First-principles data

| crystal | symmetry | case | functional | remark | result | experiment |
|---|---|---|---|---|---|---|
| In₂PAs | Pmn2₁, orthorhombic | +1% uniaxial strain along [100] | DFT-PBE | - | energy difference ΔE with respect to the unstrained lattice 0.518 meV per atom; σ_uniaxial (tensile > 0) 0.657 GPa | - |
| rock-salt silver monochloride | Fm-3m, cubic | -1.6% uniaxial strain along [001] | DFT (LDA) | - | calculated electronic band gap 0.5 eV | unstrained AgCl (Fm-3m): band gap 3.2 eV (298 K) |
| Nb₂Mo₃ | C2/m, monoclinic | - | r²SCAN+D3(BJ) | - | DOS within ~0.2 eV of EF 0.524 states/eV per atom | - |
| Hg₃Se₂Te | Imm2, orthorhombic | - | DFT (LDA) | - | volume 30 A^3/atom | - |
| SnGe₃Te₄ | Cm, monoclinic | -1% biaxial strain in the (001) plane | DFT-PBEsol | doubtful: this method may have relaxed the cell to another structure than the given one | energy difference ΔE with respect to the unstrained lattice 1.085 meV per atom; average in-plane stress (σxx + σyy)/2 (tensile > 0) -0.468 GPa | - |
| WCrO₆ | P4/mbm, tetragonal | - | PET-OMAD-S (machine-learned potential) | - | second-order elastic constant C44 41.99 GPa | - |
| CdS (cadmium(II) sulfide) | P6₃mc, hexagonal | on the lattice of CdSe | r²SCANh | - | calculated Eg^dir 1.786 eV | unstrained CdS (P63mc): band gap 2.42 eV (bulk) |
| Hf₂TiNiSi₈ | Pm, monoclinic | +1.5% biaxial strain in the (001) plane | DFT-PBEsol | - | calculated electronic band gap 0.0 eV | - |
| Ta2O5 | Pbam | - | MACE-MPA-0 (machine-learned potential) | - | volume 17 A^3/atom | Ta2O5 (Pmmm): volume 12.73 Å³/atom (diffraction) |
| Sc3In2Al3N8 | C2/m | +3.38% shear strain between [100] and [010] | DFT-PBEsol | doubtful: the differences between the cells may be largely numerical noise or rounding | reciprocal of the direction-averaged inverse hole effective mass 0.504 m₀ | - |
| RuNiAl2 | P4/mmm | +0.8% uniaxial strain along [001] | RPBE | - | DOS within ~0.2 eV of EF 0.364 states/eV per atom; Fermi velocity averaged over the Fermi surface 5.140 10⁵ m/s; energy difference ΔE with respect to the unstrained lattice 0.653 meV per atom; σ_uniaxial (tensile > 0) 1.875 GPa | - |
| Cd₄S₂SeTe | Pm, monoclinic | - | PBE+D3(BJ) | - | compression modulus 50 GPa | - |